Computed values

| formula | symmetry | functional | enthalpy of formation [eV/atom] | observed |
|---|---|---|---|---|
| yttrium chloride | C2/m | LAK | -2.69 | formation enthalpy -1000 kJ/mol, or -2.59 eV/atom (298 K, thermochemical tables) |